{"compound": "Sr3HgPtO6", "space_group": "R-3c", "method": "hybrid DFT (HSE06)", "calculated E_g^dir [eV]": 2.72, "bandgap calculated with spin–orbit coupling (SOC) [eV]": 2.43, "calculated E_g^dir (with SOC) [eV]": 2.52}
{"compound": "Ba5Ga6O14", "space_group": "Cmc21", "method": "DFT (r2SCAN)", "calculated E_g^dir [eV]": 3.59}
{"compound": "RbK2Ag3P2", "space_group": "R-3m", "method": "hybrid DFT (HSE06)", "calculated E_g^dir [eV]": 1.70, "bandgap calculated with spin–orbit coupling (SOC) [eV]": 1.67}
{"compound": "CsHgF5", "space_group": "Imma", "method": "hybrid DFT (HSE06)", "calculated E_g^dir [eV]": 0.85}
{"compound": "Y6O5F8", "space_group": "C222", "method": "hybrid DFT (HSE06)", "calculated E_g^dir [eV]": 6.70, "bandgap calculated with spin–orbit coupling (SOC) [eV]": 6.68}
{"compound": "EuGeS3", "space_group": "P-1", "method": "hybrid DFT (HSE06)", "calculated E_g^dir [eV]": 1.88}
{"compound": "Ba2V2OSe2F2", "space_group": "I4/mmm", "method": "hybrid DFT (HSE06)", "calculated E_g^dir [eV]": 2.59}
{"compound": "Li2ThCl8", "space_group": "C2/m", "method": "hybrid DFT (HSE06)", "calculated E_g^dir [eV]": 4.13, "bandgap calculated with spin–orbit coupling (SOC) [eV]": 3.99, "calculated E_g^dir (with SOC) [eV]": 4.12}
{"compound": "SrPd2F11", "space_group": "I4/mcm", "method": "hybrid DFT (HSE06)", "calculated E_g^dir [eV]": 0.21}
{"compound": "SrLaAgS3", "space_group": "Pnma", "method": "r2SCAN+rVV10", "calculated E_g^dir [eV]": 1.92}
{"compound": "CrSiTe3", "space_group": "R-3", "method": "hybrid DFT (HSE06)", "calculated E_g^dir [eV]": 1.28, "bandgap calculated with spin–orbit coupling (SOC) [eV]": 0.68, "measured": "smallest direct gap 1.2 eV, band gap 0.4 eV (layered rhombohedral R-3, single crystal, 300 K, UV-visible absorption)"}
{"compound": "EuTiSbO6", "space_group": "P312", "method": "hybrid DFT (HSE06)", "calculated E_g^dir [eV]": 3.20}
{"compound": "Cs2KLuAs2", "space_group": "Ibam", "method": "hybrid DFT (HSE06)", "calculated E_g^dir [eV]": 1.80, "bandgap calculated with spin–orbit coupling (SOC) [eV]": 1.79}
{"compound": "MgZn2Se3", "space_group": "Cc", "method": "hybrid DFT (HSE06)", "calculated E_g^dir [eV]": 2.79, "bandgap calculated with spin–orbit coupling (SOC) [eV]": 2.65, "calculated E_g^dir (with SOC) [eV]": 2.65}
{"compound": "Ba2AgUS5", "space_group": "Cmc21", "method": "hybrid DFT (HSE06)", "calculated E_g^dir [eV]": 1.49}
{"compound": "Ba2Co(AsO4)2", "space_group": "P-1", "method": "hybrid DFT (HSE06)", "calculated E_g^dir [eV]": 4.73}
{"compound": "Cd4GeSe6", "space_group": "Cc", "method": "hybrid DFT (HSE06)", "calculated E_g^dir [eV]": 1.66, "bandgap calculated with spin–orbit coupling (SOC) [eV]": 1.60, "measured": "band gap 1.77 eV (single crystal, direct, photocurrent quantum yield spectra)"}
{"compound": "HgAlTeI", "space_group": "P3m1", "method": "hybrid DFT (HSE06)", "calculated E_g^dir [eV]": 2.72, "bandgap calculated with spin–orbit coupling (SOC) [eV]": 2.23, "calculated E_g^dir (with SOC) [eV]": 2.54}
{"compound": "NiTaO(PO4)2", "space_group": "Pnma", "method": "hybrid DFT (HSE06)", "calculated E_g^dir [eV]": 1.35, "bandgap calculated with spin–orbit coupling (SOC) [eV]": 1.35}
{"compound": "K3Cu3P2", "space_group": "R-3m", "method": "hybrid DFT (HSE06)", "calculated E_g^dir [eV]": 2.08, "bandgap calculated with spin–orbit coupling (SOC) [eV]": 2.07}
{"compound": "HgThV2O8", "space_group": "I-4m2", "method": "hybrid DFT (HSE06)", "calculated E_g^dir [eV]": 4.12, "bandgap calculated with spin–orbit coupling (SOC) [eV]": 4.09, "calculated E_g^dir (with SOC) [eV]": 4.11}
{"compound": "TlInCl2", "space_group": "Amm2", "method": "hybrid DFT (HSE06)", "calculated E_g^dir [eV]": 2.17, "bandgap calculated with spin–orbit coupling (SOC) [eV]": 1.78, "calculated E_g^dir (with SOC) [eV]": 1.93}
{"compound": "C4H7LiO2", "space_group": "P21/c", "method": "r2SCAN+rVV10", "calculated E_g^dir [eV]": 5.62}
{"compound": "VO2", "space_group": "C2/c", "method": "hybrid DFT (HSE06)", "calculated E_g^dir [eV]": 2.31}
{"compound": "Cs2VBr5Cl", "space_group": "Fmm2", "method": "hybrid DFT (HSE06)", "calculated E_g^dir [eV]": 1.77}
{"compound": "SmCoB5O10", "space_group": "P21/c", "method": "r2SCAN+U", "remark": "4f levels left out", "calculated E_g^dir [eV]": 3.89}
{"compound": "Na4HgBr4", "space_group": "I4/m", "method": "hybrid DFT (HSE06)", "calculated E_g^dir [eV]": 5.03, "bandgap calculated with spin–orbit coupling (SOC) [eV]": 4.81, "calculated E_g^dir (with SOC) [eV]": 4.88}
{"compound": "banalsite (Na2BaAl4Si4O16)", "space_group": "Iba2", "method": "hybrid DFT (HSE06)", "calculated E_g^dir [eV]": 6.65, "bandgap calculated with spin–orbit coupling (SOC) [eV]": 6.65}
{"compound": "NaZn(OH)3", "space_group": "P42bc", "method": "hybrid DFT (HSE06)", "calculated E_g^dir [eV]": 5.27, "bandgap calculated with spin–orbit coupling (SOC) [eV]": 5.21}
{"compound": "LiPt(SO4)2", "space_group": "C2/m", "method": "DFT (r2SCAN)", "calculated E_g^dir [eV]": 1.32, "bandgap calculated with spin–orbit coupling (SOC) [eV]": 1.21}
{"compound": "Y3BiRu4O14", "space_group": "R-3m", "method": "hybrid DFT (HSE06)", "calculated E_g^dir [eV]": 1.66}
{"compound": "Cs2UBr6Cl", "space_group": "R-3", "method": "hybrid DFT (HSE06)", "calculated E_g^dir [eV]": 1.78}